First-principles data

HSE06+D3(BJ) gives Sb2SeTe2 (space group P-1) a computed largest gap near E_F of 0.464 eV and a computed energy gap between occupied and unoccupied states of 0.464 eV. In experiments on Sb2SeTe2 (R-3m), the band gap is 0.34 eV (296 K, optical transmission). HSE06 gives orthorhombic Cd2Mg2S3Se (space group Cmmm, No. 65) a computed largest gap near E_F of 0.961 eV and a computed energy gap between occupied and unoccupied states of 0.961 eV. DD-RSH-CAM gives the neutral Vac_V defect in monoclinic O4ScV (space group P2/c, No. 13) (48-atom supercell) (remark: doubtful) a computed largest gap near E_F of 3.535 eV, a computed energy gap between occupied and unoccupied states of 3.535 eV, a cell spin magnetic moment of 1 μ_B and a maximum local spin moment of 1.234 μ_B. As measured, undoped O4ScV (I41/amd) has an optical gap of 3.49 eV (77 K, lowest band of the luminescence excitation spectrum). HSE03 gives the Se_O defect (5-fold site) in monoclinic Ba2O6SrW (space group C2/m, No. 12) (1 out of 24) a computed largest gap near E_F of 3.425 eV and a computed energy gap between occupied and unoccupied states of 3.425 eV. GW (G₀W₀@PBEsol) predicts that orthorhombic HgTe4Zn3 (space group Pmn21, No. 31) has a computed largest gap near E_F of 1.286 eV and a computed energy gap between occupied and unoccupied states of 1.286 eV. GW (G₀W₀@r2SCAN) gives monoclinic BiC2O3 (space group C2/m, No. 12) a computed largest gap near E_F of 3.875 eV and a computed energy gap between occupied and unoccupied states of 3.875 eV. DD-RSH-CAM predicts that the Zn_Ga defect (site 4 of 4) in hexagonal Ga4S3Se (space group P-6m2, No. 187) (1 out of 24) has a computed largest gap near E_F of 1.541 eV and a computed energy gap between occupied and unoccupied states of 0.000 eV. HSE12s gives the Ge_Ga defect (site 1 of 2) in trigonal Al4As3Ga2P3 (space group P3m1, No. 156) (1 out of 8) (remark: doubtful) a computed largest gap near E_F of 0.840 eV, a cell spin magnetic moment of 0.500 μ_B and a maximum local spin moment of 0.080 μ_B. HSE12s+SOC predicts that ferroelectric orthorhombic O2Zr has a computed largest gap near E_F of 5.891 eV and a computed energy gap between occupied and unoccupied states of 5.891 eV. Experiment gives O2Zr (phase not stated) a band gap of 5.8 eV (gate oxide). HSE06 predicts that the Ni_Cu defect (site 1 of 2) in kesterite Cu2Se4SnZn (1 out of 8) has a computed largest gap near E_F of 0.581 eV, a computed energy gap between occupied and unoccupied states of 0.581 eV, a cell spin magnetic moment of 1 μ_B and a maximum local spin moment of 0.946 μ_B. As measured, undoped Cu2Se4SnZn (kesterite, I-4) has a band gap of 0.96 eV (direct, at zone centre, optical absorption). SCAN0 gives Zn substituting for Si in alpha-cristobalite SiO2 (space group P41212) (1 in 8) a computed largest gap near E_F of 3.863 eV, a computed energy gap between occupied and unoccupied states of 1.468 eV, a cell spin magnetic moment of 2 μ_B and a maximum local spin moment of 0.466 μ_B. Experiment gives undoped SiO2 (amorphous, fused silica) a band gap of 8.9 eV. HSE06 gives the neutral V_S defect (site 1 of 4) in monoclinic S4Se3Zn7 (space group Cm, No. 8) (28-atom supercell) a computed largest gap near E_F of 2.772 eV and a computed energy gap between occupied and unoccupied states of 2.772 eV. M05-2X gives the neutral O_i defect in tetragonal O8ScSi2Ta (space group I-4, No. 82) (24-atom supercell) a computed largest gap near E_F of 8.469 eV and a computed energy gap between occupied and unoccupied states of 8.469 eV. revM06 predicts that RuAl2 (space group I4/mmm) has a computed largest gap near E_F of 1.921 eV and a computed energy gap between occupied and unoccupied states of 1.921 eV. In experiments on RuAl2 (Fddd), the band gap is 0.3 eV (polycrystal, 95% dense, Arrhenius fit of resistivity above 500 K). HSE06 gives the neutral V_Cd defect (site 2 of 3) in monoclinic Cd5S7TeZn3 (space group Cm, No. 8) (32-atom supercell) a computed largest gap near E_F of 1.506 eV, a computed energy gap between occupied and unoccupied states of 0.034 eV, a cell spin magnetic moment of 1.999 μ_B and a maximum local spin moment of 0.434 μ_B. HSE06 gives the Ge_Al defect (4-fold site) in theta-Al2O3 (1 out of 24) a computed largest gap near E_F of 3.671 eV, a computed energy gap between occupied and unoccupied states of 1.653 eV, a cell spin magnetic moment of 1 μ_B and a maximum local spin moment of 0.308 μ_B. Measurements on undoped Al2O3 (θ, C2/m) find a band gap of 7.4 eV. DD-r2SCANH predicts that the Pb_Sr defect (10-fold site) in palmierite-type O8Sr3V2 (1 out of 6) has a computed largest gap near E_F of 6.337 eV and a computed energy gap between occupied and unoccupied states of 6.337 eV. When undoped O8Sr3V2 (rhombohedral, R-3m) is measured, the optical gap is 3.85 eV (fundamental absorption boundary, optical absorption). BEEF-vdW predicts that monoclinic Ba2O4V (space group P21/c, No. 14) has a computed largest gap near E_F of 3.187 eV and a computed energy gap between occupied and unoccupied states of 0.208 eV. PBEsol+D3 gives trigonal S3SeSn2 (space group P3m1, No. 156) a computed largest gap near E_F of 0.700 eV and a computed energy gap between occupied and unoccupied states of 0.700 eV. HSE06 gives the neutral V_Te defect (site 6 of 6) in triclinic HgTe2Zn (space group P1, No. 1) (24-atom supercell) a computed largest gap near E_F of 1.462 eV and a computed energy gap between occupied and unoccupied states of 1.462 eV. RS-DDH predicts that rhombohedral Mg3O7Zn4 (space group R3, No. 146) has a computed largest gap near E_F of 4.210 eV and a computed energy gap between occupied and unoccupied states of 4.210 eV. sX-LDA predicts that Ga2AlB2As5 (space group R3m) has a computed largest gap near E_F of 0.621 eV and a computed energy gap between occupied and unoccupied states of 0.621 eV. HSEsol predicts that the Bi_As defect in monoclinic CsH6AsC2Se2 (space group C2/c, No. 15) (1 out of 4) has a computed largest gap near E_F of 2.700 eV and a computed energy gap between occupied and unoccupied states of 2.700 eV. PBEsol gives Ta substituting for In in thortveitite-type In2Ge2O7 (space group C2/m) (25% Ta) a computed largest gap near E_F of 1.711 eV and a computed energy gap between occupied and unoccupied states of 0.375 eV. When undoped In2Ge2O7 (C2/m) is measured, the band gap is 4.43 eV. HSE06 predicts that the neutral V_Te defect in trigonal CdS2TeZn2 (space group P3m1, No. 156) (24-atom supercell) has a computed largest gap near E_F of 1.548 eV and a computed energy gap between occupied and unoccupied states of 1.548 eV. HSE12 predicts that the Fe_Hg defect in wurtzite-stannite Cu2HgSe4Si (1 out of 4) has a computed largest gap near E_F of 1.613 eV, a computed energy gap between occupied and unoccupied states of 1.613 eV, a cell spin magnetic moment of 4 μ_B and a maximum local spin moment of 3.646 μ_B. HSE06+D3 predicts that the As_S defect in monoclinic SSeSi (space group C2/m, No. 12) (dopant: As, 6.25%) has a computed largest gap near E_F of 1.723 eV, a computed energy gap between occupied and unoccupied states of 1.723 eV, a cell spin magnetic moment of 1 μ_B and a maximum local spin moment of 0.379 μ_B. DSH predicts that trirutile-type MgO6Ta2 has a computed largest gap near E_F of 5.510 eV and a computed energy gap between occupied and unoccupied states of 5.510 eV. Experimentally, MgO6Ta2 (P42/mnm) has a band gap of 4.28 eV (absorption edge in optical transmission). B3LYP predicts that CsRb2BiF6 (space group R3) has a computed largest gap near E_F of 6.674 eV and a computed energy gap between occupied and unoccupied states of 6.674 eV. r2SCAN gives BLaO5Si stillwellite (space group P31, No. 144) a computed largest gap near E_F of 5.024 eV and a computed energy gap between occupied and unoccupied states of 5.024 eV. PBEsol predicts that the Sb_Mo defect in scheelite-type MoO4Sr (space group I41/a, No. 88) (1 out of 4) (remark: doubtful: it relaxed to a cell whose proportions differ from the given one's by over 8%) has a computed largest gap near E_F of 3.525 eV and a computed energy gap between occupied and unoccupied states of 0.000 eV. HSE06 gives the Ga_Se defect (4-fold site) in monoclinic Bi2O10Se3 (space group C2/c, No. 15) (1 out of 6) a computed largest gap near E_F of 3.561 eV and a computed energy gap between occupied and unoccupied states of 0.000 eV.